formula & space group & system & method & remark & result & experiment \\
\hline
hexagonal Fe₃Sn & - & +1% uniaxial strain along [1-100] & BLYP & - & electronic density of states near the Fermi level (within about 0.2 eV) 0.615 states/eV per atom; spin polarization near the Fermi level -9.23 %; largest single-site spin moment (m_max) 2.392 μ_B & unstrained Fe3Sn (P63/mmc): ordered moment 2.2 μB (for Fe, saturation magnetisation) \\
Ba₂IrNiO₆ & Fm3̄m, No. 225 & - & DFT (r2SCAN) & - & net spin moment 0.50 Bohr magnetons per atom & - \\
ordered AlP₀.₅Sb₀.₅ & P3m1, No. 156 & - & DFT (PBEsol) & without LO-TO splitting & ω_max(Γ) 412 1/cm & - \\
GeSi₁₀C & P3m1, No. 156 & -3% biaxial strain in the (0001) plane & DFT (LDA) & - & E(ε) − E(0) 23.57 meV atom⁻¹; mean in-plane stress (negative in compression) -7.213 GPa & - \\
Mg₃Y₄Al & P4/mmm, No. 123 & - & DFT (PBEsol) & - & compression modulus 49 GPa & - \\
LaPd₂Ga & R3̄m, No. 166 & on the lattice of LaPd2Sn & hybrid DFT (HSE06) & - & electronic density of states near the Fermi level (within about 0.2 eV) 0.448 states/eV per atom; average Fermi velocity 6.687 10⁵ m/s & - \\
LiYAuAl & F4̄3m, No. 216 & - & DFT (PBEsol) & - & νH 0.280; polycrystalline P-wave velocity 4.501 km/s; polycrystalline shear wave velocity 2.486 km/s; Debye temperature (elastic) 314.4 K & - \\
BaHBrCl & Pm & - & DFT (r2SCAN) & - & ρ 3.876 g cm⁻³; mean NN distance 2.513 Å; unit cell dimension a 5.329 Å; unit cell dimension b 5.379 Å; unit cell dimension c 7.585 Å; β (conventional cell) 90.76 degrees & - \\
half-Heusler TiPtGe & F4̄3m, No. 216 & -0.8% biaxial strain in the (001) plane & PET-OMat-S (machine-learned potential) & - & lowest q = 0 optical phonon frequency ν_opt (minus sign if imaginary) 190.5 1/cm & - \\
Cs₂SnBrCl₃I₂ & Fmm2, No. 42 & +3% biaxial strain in the (100) plane & DFT (r2SCAN) & without LO-TO splitting & ω_max(Γ) 274 1/cm & - \\
Pb₄Se₂STe & Cm, No. 8 & +2% uniaxial strain along [001] & hybrid DFT (HSE06) & without LO-TO splitting & ω_max(Γ) 171 1/cm & - \\
Y₃Au₂In & P4/mmm, No. 123 & +2% biaxial strain in the (100) plane, other dimensions held & DFT (r2SCAN) & - & lowest q = 0 optical phonon frequency ν_opt (minus sign if imaginary) 37.72 1/cm & - \\
CsH & R3m, No. 160 & - & M06-2X & - & calculated VBM–CBM gap 5.10 eV & CsH (Fm-3m): band gap 4.4 eV (at zero pressure) \\
In3GaP4 & P3m1 & - & r2SCAN+D4+SOC & - & formation energy from the elements -0.37 eV/atom & - \\
ScTiZn₄Al₂ & P4/mmm, No. 123 & - & r2SCAN+rVV10 & - & electronic density of states near the Fermi level (within about 0.2 eV) 0.424 states/eV per atom; spin polarization near the Fermi level 27.63 %; largest single-site spin moment (m_max) 0.899 μ_B & - \\
AlGa₃C₂O₂ & Fmm2, No. 42 & - & DFT (r2SCAN) & - & volume per atom 11.9 Å³/atom & - \\